r2SCAN run on rhombohedral Sn3GeSe4 [No. 160], ε_[0001] = -0.5%, uniaxial finished: cell length a = 8.421 Å, lattice parameter c = 10.58 Å, ρ_calc = 5.711 g/cm3, mean nearest-neighbor separation = 2.735 Å, shortest Ge–neighbor distance in the first coordination shell = 2.613 Å, first-shell Ge bond distance (max.) = 2.613 Å
MACE-MPA-0 (machine-learned potential) run on trigonal NbTaHf [No. 156] (remark: without LO-TO splitting) finished: maximum zone-center phonon frequency (no LO-TO splitting) = 127 cm⁻¹
MACE-MPA-0 (machine-learned potential) run on hexagonal Zr4ZnC2Bi [No. 187] finished: wavenumber of the lowest-lying optical phonon at the Brillouin zone centre (negative if imaginary) = 49.47 cm⁻¹
r2SCAN run on trigonal CdPb5S3Te3 [No. 156] finished: threshold energy for strong absorption (10 per micrometer) = 1.523 eV, R(589 nm) = 52.38 %, index of refraction at 589 nm = 5.589, imaginary part of the refractive index at 589 nm = 1.879, index of refraction at 193 nm = 1.192, imaginary part of the refractive index at 193 nm = 1.549
rVV10 run on C26H16O2 [P21/c], +1% biaxial strain in the (010) plane finished: effective mass of electrons = 1.49 mₑ
PBEsol run on monoclinic Nb2WGe2Si4 [No. 12] finished: volume per atom = 14.6 Å³/atom
rVV10 run on triclinic C10H22MnN4O16P4 [No. 2] (remark: doubtful) finished: effective mass of electrons = 7.12 mₑ
r2SCAN run on orthorhombic Al3PtTi2 [No. 65] finished: calculated VBM–CBM gap = 0.00 eV
HSE06 run on tetragonal ZrCdN2 [No. 141], ε_[001] = +1.5%, uniaxial finished: calculated minimum direct band gap = 2.598 eV, energy difference ΔE with respect to the unstrained lattice = 0.956 meV/atom, uniaxial stress (+ tensile, − compressive) = 1.699 GPa
PBEsol run on trigonal CoTaBaO6 [No. 149], 120° spin spiral finished: mean nearest-neighbor separation = 1.955 Å
PBEsol run on orthorhombic MoAs (molybdenum monoarsenide) [No. 63] finished: N(E) within ~0.4 eV of EF = 0.678 states/eV per atom, G_VRH = 91.88 GPa, Hill-averaged Young's modulus = 239.2 GPa, Poisson's ratio (Voigt–Reuss–Hill average) = 0.301, isotropic aggregate VP = 5.940 km/s, speed of sound (shear waves, polycrystal) = 3.167 km/s
r2SCAN run on ScCo2 [Fd-3m] finished: N(E) within ~0.2 eV of EF = 0.980 states/eV per atom, spin polarization near the Fermi level = -60.73 %, largest atomic spin magnetic moment = 1.504 μ_B
r2SCAN+D3(BJ) run on cinnabar-type mercury selenide, at a pressure of 2 GPa finished: volume per atom = 24.8 Å³/atom [experiment: HgSe (F-43m) at ambient pressure: volume = 28.07 Å³/atom (diffraction)]
r2SCAN run on A15 PtNb3 finished: cell length a = 5.169 Å, ρ_calc = 11.40 g/cm3, mean nearest-neighbor separation = 2.661 Å [experiment: a = 5.156 Å (diffraction), density = 11.5 g/cm³]
PBEsol run on IrMn [P4/mmm], +0.5% biaxial strain in the (001) plane finished: cell length a = 2.674 Å, lattice parameter c = 3.565 Å, ρ_calc = 16.11 g/cm3, mean nearest-neighbor separation = 2.598 Å, shortest Mn–neighbor distance in the first coordination shell = 2.598 Å, first-shell Mn bond distance (max.) = 2.674 Å [experiment: unstrained IrMn (P4/mmm): a = 2.726, c = 3.643 Å (diffraction)]
SevenNet-l3i5 (machine-learned potential) run on hexagonal SnCoAl2 [No. 194] finished: C11 = -131.3 GPa, C12 = 382.4 GPa, C13 = 69.48 GPa, C33 = 140.3 GPa, C44 = 3.06 GPa
HSE06 run on tetragonal Co2PdFe2Mn [No. 99] finished: volume per atom = 13.1 Å³/atom
DD-r2SCANH run on rhombohedral C3I3N3 [No. 167], at a pressure of 4.5 GPa finished: calculated minimum direct band gap = 3.699 eV
PET-OMat-S (machine-learned potential) run on monoclinic Gd4GeAsSe2 [No. 10] finished: bulk modulus = 61 GPa
PBEsol run on monoclinic In2AlCu3Rh6 [No. 12] finished: wavenumber of the lowest-lying optical phonon at the Brillouin zone centre (negative if imaginary) = 56.70 cm⁻¹
HSE06 run on monoclinic SnS (tin monosulfide) [No. 11], (010) biaxial strain, ε = +1.5% finished: calculated VBM–CBM gap = 0.81 eV [experiment: unstrained SnS (orthorhombic, Pnma): band gap = 1.09 eV (300 K)]
GLLB-SC run on monoclinic TiSrN2O8 [No. 15], (100) biaxial strain, ε = -3.6% finished: calculated VBM–CBM gap = 4.06 eV
LDA run on orthorhombic InPt4Fe3 [No. 47] finished: formation energy from the elements = -0.20 eV atom⁻¹
LDA (VWN) run on KIrS2 [R-3m] finished: harmonic average of the effective mass of holes over crystal directions = 0.851 mₑ
PBEsol run on tetragonal AlCu7 [No. 139] finished: ρ_calc = 8.417 g/cm3, mean nearest-neighbor separation = 2.520 Å, cell length a = 3.599 Å, lattice parameter c = 14.38 Å, avg. NN distance at the Cu site (12 neighbors) = 2.542 Å
r2SCAN+D3(BJ) run on monoclinic VRbOBr4 [No. 5] (remark: doubtful: two programs disagree under rev-vdW-DF2) finished: cell length a = 12.38 Å, b-axis length = 4.421 Å, lattice parameter c = 7.509 Å
rev-vdW-DF2 run on trigonal SnHfSe4 [No. 164], (0001) biaxial strain, ε = +2% finished: calculated minimum direct band gap = 0.972 eV
PET-OMat-S (machine-learned potential) run on orthorhombic Ni5CoSi6 [No. 25] finished: formation energy from the elements = -0.46 eV atom⁻¹
HSE06 run on SrPbMgH6 [P3m1] finished: formation energy from the elements = -0.09 eV atom⁻¹
r2SCAN run on rhombohedral Co3AlSc2 [No. 166] finished: volume per atom = 14.0 Å³/atom
RPA@r2SCAN run on rhombohedral PdIrGe2Si2 [No. 166] finished: formation energy from the elements = -0.16 eV atom⁻¹
rVV10 run on monoclinic C30H18 [No. 15], at a pressure of 2 GPa finished: effective mass of electrons = 0.96 mₑ